Simulation summary

Compound; Symmetry; Case; Functional; Remark; Result; expt.
TiZrPbSe6; R3; -; vdW-DF3-opt2; -; calculated VBM–CBM gap 0.00 eV; -
CaMoO4; P2/c; -; PBEsol; doubtful: it relaxed to a cell whose proportions differ from the given one's by over 8%; static dielectric constant 13.8; CaMoO4 (I41/a): static permittivity 9.5 (ceramic, microwave, sintered with Y2O3-Li2O aid at 775 C)
Au3Ag3Sn2; P-6m2; -; r²SCAN; -; "phonon-limited basal-plane resistivity at room temperature 25.07 μΩ-cm; c-axis ρ_e-ph at room temperature 18.08 μΩ-cm; electron-phonon coupling constant λ 0.618; electron mean free path at room temperature 6.934 nm"; -
BaCu₂S₂; I4₁/amd; (001) in-plane biaxial strain of -3%; PBEsol; without LO-TO splitting; maximum zone-center phonon frequency (no LO-TO splitting) 402 1/cm; -
CCdHf₂; R3m; -; PBEsol; -; "DOS within ~0.2 eV of E_F 0.578 states/eV per atom; ⟨v_F⟩ 3.379 10⁵ m/s"; -
LaYV2O8; I-4m2; at 12 GPa; TM; -; V/N 13.2 Å^3/atom; -
CuPt₄; I4/m; -; optB86b-vdW; -; enthalpy of formation -0.07 eV atom⁻¹; -
B₂Ga₃P₅; Imm2; -; r2SCAN+rVV10; -; directional harmonic mean hole mass ⟨1/m_h*⟩⁻¹ 0.244 m0; -
Cu₂GeS₂SeTeZn; Cm; -; HSE06; doubtful: it includes the strain energy of another functional's geometry; enthalpy of formation -0.44 eV atom⁻¹; -
SiSSe; C2/m; -3% biaxial strain in the (001) plane; HSE06+D3; -; calculated VBM–CBM gap 3.35 eV; -
Cu₈OSe₃; F4̄3m; -; MACE-MPA-0+D3(BJ) (machine-learned potential); -; enthalpy of formation 0.17 eV atom⁻¹; -
Mg3CdTe4; P-43m; -; HSE06; -; calculated smallest direct gap 2.702 eV; Mg3CdTe4 (alloy, F-43m): band gap 2.8 eV (film)
ordered In₀.₈Al₀.₂P; R3m; at the lattice parameters of In₄AlAs₅; r²SCAN; -; "average nearest-neighbor distance 2.578 Å; mean bond length between the P site and its 4 nearest neighbours 2.609 Å"; -
AuCoTe2; P63/mmc; -; r2SCAN+rVV10; doubtful: it includes the strain energy of another functional's geometry; enthalpy of formation -0.06 eV atom⁻¹; -
HfN₃TiZr; P3̄m1; -; HSEsol; -; DOS within ~0.4 eV of E_F 0.290 states/eV per atom; -
CGaTaTi; P3̄m1; (0001) in-plane biaxial strain of -3%; r2SCAN+SOC; -; V/N 13.3 Å^3/atom; -
L21 GdInPd₂; -; (001) in-plane biaxial strain of +1%; PBEsol+U+SOC; -; "DOS within ~0.2 eV of E_F 0.570 states/eV per atom; largest atomic spin magnetic moment 6.883 μ_B; maximum absolute local orbital moment 0.003 μ_B"; -
As₂PbZn; R3m; -; r²SCAN; -; DOS within ~0.2 eV of E_F 0.107 states/eV per atom; -
Br₂CsIn; R3̄m; (0001) in-plane biaxial strain of +1.5%; rev-vdW-DF2; -; calculated VBM–CBM gap 2.43 eV; -
GeO₈Zr₃; I4̄2m; (110) in-plane biaxial strain of -2%; PBEsol; -; calculated VBM–CBM gap 3.86 eV; -
WGeSi; C2/m; -; PBEsol; -; electron-phonon resistivity at 300 K 17.7 μΩ-cm; -
AuTi₃; P4/mmm; -; r²SCAN; -; "theoretical density 8.309 g cm⁻³; average nearest-neighbor distance 2.855 Å; cell length a 2.961 Å; c 7.765 Å; mean bond length between the Au site and its 12 nearest neighbours 2.890 Å"; -
S₂Se₄Ti₃; P3m1; -; TPSS; -; DOS within ~0.2 eV of E_F 0.260 states/eV per atom; -
CsLiSe₂Zn; I4̄m2; -; r²SCAN; -; directional harmonic mean hole mass ⟨1/m_h*⟩⁻¹ 0.638 m0; -